Within PET-OMAD-S+D3(BJ) (machine-learned potential), tetragonal InAl4AgSe8 (space group P-42m) is found to have a highest zone-centre vibration of the computed cell of 416.7 cm⁻¹ and an energy of mixing from AgIn5Se8 and AgAl5Se8 in the P-42m structure of -2.845 meV/atom.
A substitutional yttrium impurity at the calcium site in rutile-type CaCl2 (substituted fraction x = 1/8) was studied in PBE0, where its theoretical widest gap near the Fermi level equals 5.484 eV, its theoretical gap between filled and empty levels equals 1.923 eV, its net spin moment of the cell equals 1 μB and its largest spin moment on one atom equals 0.519 μB. In the lab, undoped CaCl2 (Pnnm) shows a band gap of 10.5 eV (single crystal, XPS and quantum yield).
A substitutional germanium impurity at the gallium site in hexagonal GaZnTa4C2 (space group P-6m2) (substituted fraction x = 1/4) was studied in PET-OMAD-S (machine-learned potential), where its substitution energy equals 0.08 eV.
the orthorhombic AlFe2LaO6(100) surface (space group Imm2) (slab thickness = 5.6 Å) was studied in r2SCAN, where its ionization energy equals 4.60 eV.
Al substituting for Zn (site 1 of 3) in Mg3La2Zn3 (space group R3m) (1 in 12) was studied in PBEsol, where its substitution energy equals 0.16 eV.
Neutral antisite platinum on the rhodium sublattice in tetragonal PtRhMo2 (space group P4/mmm) (32-atom supercell) was studied in rev-vdW-DF2, where its density of states within about 0.4 eV of the Fermi level equals 0.780 states/eV per atom.
A neutral P-on-Ga antisite (site 1 of 3) in In4Ga3P3As4 (space group Cm) (42-atom cell, from the pure elements) was studied in HSE06 (remark: doubtful: it includes the strain energy of another functional's geometry), where its defect formation energy equals 2.73 eV.
Within PET-OMat-S (machine-learned potential), monoclinic In5Al3Pd2Ce (space group Cm) is found to have a volume of 21.7 Å³/atom.
Within PBEsol, rhombohedral GaIn3Sr2O8 (space group R-3m) is found to have a bulk modulus of 127 GPa.
Within r2SCAN, the (100) surface of Zr2PdSi2 (space group Immm) (5.7 Å film) is found to have a work function of 3.91 eV.
monoclinic FeMgF4 (space group C2/c) was studied in r2SCAN, where its largest spin moment on one atom equals 3.567 μB.
A neutral germanium monovacancy (site 2 of 3) in trigonal Ni6ZrGe6 (space group P-31m) (39-atom supercell) was studied in PBEsol, where its mean outward shift of the defect site's first shell of neighbours equals 0.045 Å and its largest shift of a host atom equals 0.098 Å.
Within r2SCAN, Lu4Pd3PtSi4 (space group C2) is found to have a density of 9.547 g/cm³, a mean distance to the nearest neighbour of 2.585 Å, a lattice constant a of 5.683 Å, a lattice constant b of 14.29 Å, a lattice constant c of 5.682 Å and a β of the conventional cell of 90.09 °.
The (100) surface of CuInS2 (space group Pnma) (19.2 Å film) was studied in HSE03+SOC, where its electron affinity equals 4.86 eV. As measured, CuInS2 (chalcopyrite, I-42d) has an electron affinity of 4.04 eV.
Within r2SCAN, a substitutional cobalt impurity at the iridium site in hexagonal Al3Ir (space group P63/mmc) (dopant: Co, 12.5%) is found to have a lattice constant a of 4.251 Å, a lattice constant c of 7.725 Å, a mean distance from the doped site to its 11 nearest neighbours of 2.609 Å and a change in volume per atom of -1.165 %.
The (110) surface of Nb5W4 (space group I4/mmm) (13.7 Å film) was studied in HSE06, where its density of states within about 0.2 eV of the Fermi level equals 0.735 states/eV per atom.
the monoclinic ZnHgCdSe3(010) surface (space group Cm) (slab thickness = 4.2 Å) was studied in HISS, where its theoretical smallest direct gap equals 2.914 eV.
Within HSE06, a substitutional cobalt impurity at the germanium site in cristobalite-type GeO2 (space group P41212) (substituted fraction x = 1/8) is found to have a theoretical widest gap near the Fermi level of 3.055 eV, a theoretical gap between filled and empty levels of 3.055 eV, a net spin moment of the cell of 5 μB and a largest spin moment on one atom of 3.271 μB. Experiment gives undoped GeO2 (rutile, P42/mnm) a band gap of 4.68 eV (10 K, optical absorption).
Within HSE06, monoclinic Pd3Te2Se2 (space group Cm) is found to have a theoretical band gap of 0.00 eV.
tetragonal Pt12ScMg3 (space group P4/mmm) was studied in rev-vdW-DF2, where its density of states within about 0.4 eV of the Fermi level equals 0.756 states/eV per atom.
the tetragonal Cu4PtRh(110) surface (space group P4/mmm) (slab thickness = 7.7 Å) was studied in r2SCAN, where its work function equals 4.96 eV.
Within r2SCAN, neutral hydrogen at an interstitial site in orthorhombic AlGa4In3As8 (space group Amm2) (32-atom supercell) is found to have a largest shift of a host atom of 0.463 Å.
tetragonal ZnAg2Pd2 (space group I4/mmm) was studied in PET-OMAD-S (machine-learned potential), where its elastic constant C44 equals 76.33 GPa, its Poisson's ratio (Hill average) equals 0.340, its longitudinal speed of sound in a polycrystal equals 4.362 km/s, its transverse speed of sound in a polycrystal equals 2.146 km/s and its elastic Debye temperature equals 290.8 K.
Within SevenNet-l3i5 (machine-learned potential), a substitutional arsenic impurity at the phosphorus site (next to 2 Al and 2 B) in monoclinic Al3GaB2P6 (space group C2) (substituted fraction x = 1/18) is found to have a substitution energy of 0.47 eV.
the tetragonal ScMg5Ca4(110) surface (space group P4/mmm) (slab thickness = 8.0 Å) was studied in PBEsol, where its density of states within about 0.2 eV of the Fermi level equals 1.145 states/eV per atom.
A neutral bismuth monovacancy (site 1 of 2) in orthorhombic Sc4AsBi3 (space group Cmmm) (32-atom supercell) was studied in BLYP, where its density of states within about 0.4 eV of the Fermi level equals 0.457 states/eV per atom.
Within PBEsol, a substitutional arsenic impurity at the tin site (site 5 of 7) in trigonal Sn7Ge6Si3 (space group P3m1) (substituted fraction x = 1/21) is found to have a density of states within about 0.4 eV of the Fermi level of 0.221 states/eV per atom.
the orthorhombic Pt2Ta(001) surface (space group Cmcm) (slab thickness = 11.8 Å) was studied in PET-MAD-S 1.6 (machine-learned potential), where its surface energy equals 1.88 J/m2.
A neutral tellurium monovacancy (site 1 of 4) in monoclinic ZrHfSe2Te2 (space group Pm) (24-atom supercell) was studied in rVV10, where its density of states within about 0.4 eV of the Fermi level equals 0.479 states/eV per atom.
the cubic CuMgP(110) surface (space group F-43m) (slab thickness = 10.2 Å) was studied in r2SCAN+D4, where its electron affinity equals 3.28 eV.
Within r2SCAN, the (010) surface of Ir2NiCu2Al5 (space group Amm2) (6.3 Å film) is found to have a density of states within about 0.2 eV of the Fermi level of 0.289 states/eV per atom.
Within rev-vdW-DF2, Zr substituting for Al (6-fold site) in δ-Al3Ni2 (space group P-3m1) (1 in 18) (remark: doubtful: it includes the strain energy of another functional's geometry) is found to have a substitution energy of 1.28 eV.